Within PET-OMat-S (machine-learned potential), MnRuPdAl in No. 216 (remark: not the ground state) is found to have a volume per atom of 14 Å³ per atom.

Within r2SCAN+SOC, Mo$_2$O$_3$ in No. 167 is found to have a volume per atom of 10 Å³ per atom.

VO3 in P6322 was studied in GGA-PBEsol, where its volume per atom equals 11 Å³ per atom.

VPd in P4/nmm was studied in PET-OMat-S (machine-learned potential), where its volume per atom equals 14 Å³ per atom.

Li3AgBr4 in I-42m was studied in r2SCAN+SOC, where its volume per atom equals 26 Å³ per atom.

Mg7In in Fm-3m was studied in GGA-PBEsol, where its volume per atom equals 22 Å³ per atom.

Within SCAN, Hf3TiRh2 in P4mm (-1.5% biaxial strain in the (001) plane) is found to have a volume per atom of 17 Å³ per atom.

RbSr$_2$O$_6$I in No. 148 was studied in r2SCAN+D4, where its volume per atom equals 16 Å³ per atom.

VRh in P4/mmm was studied in AM05, where its volume per atom equals 13 Å³ per atom. Experimentally, it has a volume of 13.58 Å³/atom (diffraction).

KTlH$_2$I$_4$ in No. 97 was studied in DFT-LDA, where its volume per atom equals 30 Å³ per atom.

Ba$_2$Nb$_2$O$_7$ in No. 12 was studied in BEEF-vdW, where its volume per atom equals 21 Å³ per atom.

Within r2SCAN+rVV10, BiSbSeTe$_2$ in No. 10 (uniaxially strained by +0.75% along [010]) is found to have a volume per atom of 32 Å³ per atom.

Within SevenNet-l3i5+D3(BJ) (machine-learned potential), dehydroxylated pyrophyllite (Al$_2$Si$_4$O$_{11}$) in No. 2 (uniaxially strained by -1.5% along [010]) is found to have a volume per atom of 13 Å³ per atom. Experimentally, unstrained Al2Si4O11 (P-1) has a volume of 13.06 Å³/atom (diffraction).

orthorhombic CsPbBr$_3$ in No. 62 (uniaxially strained by +1.2% along [100]) was studied in r²SCAN, where its volume per atom equals 39 Å³ per atom. In the lab, unstrained CsPbBr3 (Pnma) shows a volume of 39.83 Å³/atom (diffraction).

Within r2SCAN-L, Co$_2$HfGa in No. 123 is found to have a volume per atom of 13 Å³ per atom.

Within HSE, MgHgGe$_2$As$_4$ in No. 82 is found to have a volume per atom of 25 Å³ per atom.

Within GGA-PBEsol, Sn2GeSi9 in P3m1 (+2.4% uniaxial strain along [0001]) is found to have a volume per atom of 23 Å³ per atom.

Ge$_5$SnN$_8$ in No. 166 was studied in r²SCAN, where its volume per atom equals 10 Å³ per atom.

Within r²SCAN, Si$_5$CGe$_4$ in No. 119 is found to have a volume per atom of 19 Å³ per atom.

Al4PAsSb2 in R3m was studied in GGA-PBEsol, where its volume per atom equals 25 Å³ per atom.

V$_4$W in No. 166 was studied in rMS-RPBEl, where its volume per atom equals 14 Å³ per atom.

Cs4TlBr5 in I4 was studied in r²SCAN, where its volume per atom equals 47 Å³ per atom.

Within GGA-PBEsol, L12 TiAl$_3$ is found to have a volume per atom of 15 Å³ per atom.

Within BEEF-vdW, GeBi2SeTe3 in R3m is found to have a volume per atom of 34 Å³ per atom.